Calculated properties

compound; space group; method; average volume per atom [Å^3/atom]; measured
orthorhombic BeZnPb2As4; Ama2, no. 40; DFT (r2SCAN); 25.0; -
orthorhombic BWO; Aea2, no. 41; hybrid DFT (HSE06); 14.1; Bi2WO6 (Pca21): volume = 13.53 Å³/atom (296 K, diffraction)